Simulation summary

Formula & Space group & Case & Functional & Remark & Mean atomic volume [Å³ per atom] & measured \\
\hline
LaCuIn & P6$_3$/mmc & - & MACE-MPA-0 (machine-learned potential) & - & 24.6 & - \\
Ga$_2$BP$_3$ & P3m1 & biaxially strained by -0.75% in the (0001) plane & PET-OMat-S (machine-learned potential) & - & 17.5 & - \\
Pb$_2$SeTe & Pmm2 & +2.4% strain applied along the [010] axis & HISS & - & 32.9 & - \\
Mg$_2$ScZrAu$_2$In$_2$ & P$\bar{4}$m2 & - & PET-OMat-S (machine-learned potential) & - & 20.4 & - \\
Cu$_{10}$AgAu & C2/m & - & MACE-MPA-0 (machine-learned potential) & - & 13.1 & - \\
PbCdSn$_2$Te$_3$Se & Pmmm & - & HSE06 & - & 30.5 & - \\
Ag$_2$GaBSe$_2$S$_2$ & C2 & - & HSE06 & - & 20.4 & - \\
Pd$_2$GeSi & Pmc2$_1$ & - & MACE-MPA-0 (machine-learned potential) & - & 15.5 & - \\
MgCu2S2 & P-3m1 & - & PET-OMAD-S (machine-learned potential) & - & 15.1 & - \\
ZnCdHgAsI$_3$ & Pm & - & r2SCAN & - & 36.6 & - \\
Cu2BeSiS3Se & Cm & - & r2SCAN+SOC & - & 17.3 & - \\
PtSSe & P3m1 & at 6 GPa & rev-vdW-DF2 & - & 17.9 & - \\
Ba$_2$AuP & Fm$\bar{3}$m & - & r2SCAN & - & 30.6 & - \\
MgCN$_2$ & P6$_3$/mmc & - & MACE-MPA-0 (machine-learned potential) & - & 11.5 & - \\
trigonal Se & - & +1% strain applied along the [0001] axis & LDA & doubtful: it relaxed to a cell whose proportions differ from the given one's by over 8% & 23.0 & unstrained Se (P3221): volume 27.10 Å³/atom (diffraction) \\
MnRu$_2$Al & R$\bar{3}$m & - & PBEsol & - & 12.8 & - \\
Rb$_2$KPdCl$_4$F$_2$ & C2/m & - & HSE06 & - & 26.2 & - \\
Hf2N2Se & P63/mmc & -0.75% biaxial strain in the (0001) plane & r2SCAN & - & 14.8 & - \\
Sc$_4$AsP$_2$Te & Cmmm & - & PBEsol & - & 20.0 & - \\
VNi$_2$Ag & P4/mmm & - & PBEsol & - & 12.5 & - \\
BaGa & Imma & - & PBEsol & - & 29.8 & - \\
rhombohedral RbK₂LaBr₆ & R3, No. 146 & - & PBEsol & - & 40.5 & - \\
GeO2 & I-4m2 & - & PET-MAD-S 1.6+D3(BJ) (machine-learned potential) & - & 16.7 & GeO2 (P42/mnm): volume 9.23 Å³/atom (diffraction) \\
Cd$_6$Zn$_2$SSe$_7$ & P3m1 & biaxially strained by +4.5% in the (0001) plane & r2SCAN & - & 28.3 & - \\